According to B1WC, substitutional N on the O site (N_O) (site 1 of 3) in strontium monoaluminate (space group Ama2) (12.5% N doping) has a calculated largest Eg near the Fermi energy of 2.238 eV, a calculated electronic gap between occupied and empty levels of 2.238 eV, a net spin magnetization integrated over the cell of 1 μ_B and a maximum local spin moment of 0.536 μ_B. When undoped SrAl2O4 (P21) is measured, the optical gap is 6.5 eV (onset of fundamental absorption in VUV spectra).
At the HSEsol level, the (100) surface of La-Ag-Al compound LaAg₃Al (space group I4mm) (d_slab = 8.6 Å) shows an E_vac − EF of 3.57 eV.
At the PET-MAD-S 1.6 (machine-learned potential) level, the (110) radium oxide surface (space group Fm-3m) (d_slab = 16.0 Å) shows a surface formation energy of 0.47 J m-2.
At the PET-OMAD-S (machine-learned potential) level, the (001) surface of scandium palladium arsenide ScPd₄As₂ (space group P4₂/mnm) (d_slab = 6.0 Å) shows a surface formation energy of 1.31 J m-2.
According to r2SCAN meta-GGA, Ca₄N₂ClI (space group R-3m) has an effective mass of electrons of 0.58 m0.
At the GGA-PBEsol level, the calcium gold arsenide CaAuAs (space group P6₃mc) shows an E_f of -0.88 eV per atom.
According to SevenNet-l3i5 (machine-learned potential), the Ta-Ru-Al compound Ta₃Ru₂Al (space group P4/mmm) (remark: without LO-TO splitting) has a highest phonon wavenumber at q = 0 (without LO–TO splitting) of 278 cm⁻¹.
At the r2SCAN meta-GGA level, substitutional Hg on the Ag site (Hg_Ag) in Cs-Rb-Ag-Bi compound CsRb₂Ag₃Bi₂ (space group R-3m) (1 out of 12) shows a lattice parameter a of 6.522 Å and a c-axis lattice parameter of 23.69 Å.
According to HISS, the neutral Te vacancy (V_Te) (site 7 of 10) in niobium telluride Nb₃Te₅ (space group P1) (supercell of 32 atoms) (remark: doubtful) has a calculated largest Eg near the Fermi energy of 0.306 eV and a calculated electronic gap between occupied and empty levels of 0.306 eV.
According to PBEsol+SOC, substitutional Mg on the Pt site (Mg_Pt) in Cu3Au-type VPt₃ (4.17% Mg doping) has a DOS within ~0.4 eV of EF of 0.978 states/eV per atom, a maximum local spin moment of 1.482 μ_B and a maximum absolute site-resolved orbital moment m_orb of 0.041 μ_B.
At the r2SCAN+rVV10 level, substitutional Sn on the vanadium site (Sn_V) in tantalum vanadium oxide Ta₂VO₆ (space group P4₂/mnm) (1 out of 4) (remark: not the ground state) shows an energy of substitution of 4.12 eV.
At the HSE06 hybrid DFT level, a (100) film of PdZrSb2 (about 8 Å thick (on the ordered crystal's own axes), with Bi for the outermost Sb) (remark: doubtful) shows an E_vac − EF of 4.14 eV.
At the optB88-vdW level, the Sr-Zr-Cu compound SrZrCu₁₀ (space group Pmmm) shows a DOS within ~0.4 eV of EF of 0.547 states/eV per atom.
At the BEEF-vdW level, the Sc-Zr-Rh compound Sc₄ZrRh (space group C2/m) shows a DOS within ~0.2 eV of EF of 1.024 states/eV per atom.
At the CAM-B3LYP level, Sb substituting for Ge in Li2SnGeS4 (space group Cm) (1 in 4) (remark: doubtful) shows a calculated largest Eg near the Fermi energy of 3.476 eV.
According to GGA-PBEsol, the (100) In₅PAs₃Sb surface (space group Imm2) (d_slab = 8.7 Å) has a surface formation energy of 0.52 J m-2.
According to HSE06 hybrid DFT, Fr2Na3I5 (space group C2/m) has an effective mass of electrons of 0.29 m0.
According to HSE06 hybrid DFT, the (101) surface of BaScP (space group P4/nmm) (7.8 Å film) has a DOS within ~0.2 eV of EF of 0.905 states/eV per atom.
According to PET-OMat-S (machine-learned potential), BaPb₄Te₄S (space group Immm) has a Hill shear modulus of 15.31 GPa, an aggregate Young's modulus Y (VRH) of 40.38 GPa, a highest Γ-point phonon frequency of the simulation cell of 147.5 cm⁻¹, a ΔE_mix vs. Immm BaPb₄Te₅ and Immm BaPb₄S₅ of 9.091 meV/atom, a polycrystalline Poisson's ratio ν (Hill average) of 0.319 and a longitudinal wave speed cL in a polycrystal of 2.846 km/s.
According to r2SCAN+D3(BJ), a 2D slab of palladium tin selenide PdSnSe₄ (space group P2/m) (1L) has an ionisation energy of 5.90 eV.
At the r2SCAN meta-GGA level, substitutional Hf on the Ti site (Hf_Ti) in TiSi₂C₃ (space group P3m1) (1 out of 9) shows an energy of substitution of 0.45 eV.
At the HSEsol level, a (001)-cut slab of La-Sn compound LaSn (about 13 Å thick, with europium in place of the outermost lanthanum) shows a calculated bandgap of 0.00 eV.
According to HSE06 hybrid DFT, ordered CaMg₀.₅Zn₁.₅ (space group R-3m) has a DOS within ~0.4 eV of EF of 0.492 states/eV per atom.
At the r2SCAN+rVV10+SOC level, the neutral W vacancy (V_W) (site 1 of 3) in ordered Ta₀.₅Nb₀.₅W₃ (space group Cmmm) (relative to the pure elements, supercell of 32 atoms) (remark: doubtful: it includes the strain energy of another functional's geometry) shows a formation energy of 3.99 eV.